MgScAlO₄ in No. 160 by DFT (PBEsol) -> volumetric mass density 3.369 g/cm³, average nearest-neighbor distance ⟨dNN⟩ 1.981 Å, unit cell dimension a 3.267 Å, length of lattice vector c 25.63 Å, average nearest-neighbor distance at the 4-coordinate Mg site 1.971 Å
GdFe₂CoGe₂ in No. 191 by PBE+U -> highest spin magnetic moment among all atomic sites 7.040 μB
Li₂CuO₂ in No. 15, -0.5% uniaxial strain along [100] by DFT (PBEsol) -> computed band gap 0.00 eV
chalcopyrite Ga₀.₅Al₀.₅N by HSE06@PBE -> computed direct gap Eg,dir 4.237 eV
NbWS₂Se₂ in No. 187 by DFT-LDA (remark: doubtful: it includes the strain energy of another functional's geometry) -> E_f -0.95 eV per atom
Pt2GeSi in Pmn21, -3% biaxial strain in the (001) plane by DFT (PBE) -> maximum first-shell bond length around silicon 2.645 Å, out-of-plane strain normal to (001) 3.292 %
ordered Ga₀.₇₅Al₀.₂₅As₀.₂₅Sb₀.₇₅ in No. 156 by DFT (PBE) -> mean atomic volume 28.5 Å3/atom
GaVGe2 in P63mc by DFT (PBE) -> E_f 0.32 eV per atom
Hf₂Zr₃TiN₆ in No. 8, +0.5% biaxial strain in the (001) plane by DFT (PBEsol) -> unit cell dimension a 10.58 Å, length of lattice vector b 3.184 Å, length of lattice vector c 8.973 Å, volumetric mass density 9.289 g/cm³, average nearest-neighbor distance ⟨dNN⟩ 2.212 Å, d_min(N–first shell) 2.184 Å
Pd2IrPtGe4 in Pm by DFT (PBEsol) -> mean atomic volume 15.7 Å3/atom
ordered Sn₀.₂₅Ge₀.₃₇₅Si₀.₃₇₅ in No. 160 by DFT (PBE) (remark: doubtful) -> D(E) averaged from about 0.2 eV below to about 0.2 eV above EF 0.041 states/eV per atom
SnGeSi in No. 74 by WC (remark: doubtful) -> D(E) averaged from about 0.2 eV below to about 0.2 eV above EF 0.074 states/eV per atom
Li₆CuZn in No. 187 by DFT-LDA -> min. optical phonon freq. at Γ (imag. as negative) 73.33 cm⁻¹
C54 TiGe₂ in No. 70, +0.75% uniaxial strain along [010] by DFT (PBEsol) -> mean atomic volume 15.6 Å3/atom; vs observed: unstrained TiGe2 (Fddd): volume 15.97 Å³/atom (diffraction)
Ge2SbGaTe5 in P3m1 by rVV10 -> mean atomic volume 30.4 Å3/atom
Sc₃FeSi₃ in No. 62 by DFT (PBE) -> magnetic moment per atom 0.00 μB/atom
ordered AlP₀.₂₅As₀.₇₅ in No. 25, +0.75% biaxial strain in the (001) plane by r²SCAN+D3(BJ) -> hole effective mass (harmonic mean over directions) 0.289 m_e
RbPbI2Br in Pmmm, at 8 GPa by PET-MAD-S 1.6 (machine-learned potential) -> mean atomic volume 34.0 Å3/atom
ordered Na₀.₅Li₀.₅NbO₃ in No. 146, +0.75% biaxial strain in the (11-20) plane by DFT (PBEsol) -> mean atomic volume 11.5 Å3/atom
ordered SnSi₁.₅Ge₀.₅C₂ in No. 160 by rev-vdW-DF2 -> E_f 0.24 eV per atom
ordered K₀.₅Na₀.₅TaO₃ in No. 123, +2.4% biaxial strain in the (110) plane by DFT (PBE) -> total energy per atom referenced to zero strain 15.87 meV/atom, average in-plane stress (tensile positive) 8.186 GPa
W₂MoO₉ in No. 65, +1% biaxial strain in the (001) plane by MACE-MPA-0 (machine-learned potential) -> mean atomic volume 15.9 Å3/atom
t-Te, +1.6% biaxial strain in the (0001) plane by PBE+D3 -> min. optical phonon freq. at Γ (imag. as negative) 80.18 cm⁻¹
Mo₃SnS₈ in No. 187 by r²SCAN+D3(BJ) -> unit cell dimension a 3.274 Å, length of lattice vector c 24.49 Å, volumetric mass density 4.843 g/cm³, average nearest-neighbor distance ⟨dNN⟩ 2.446 Å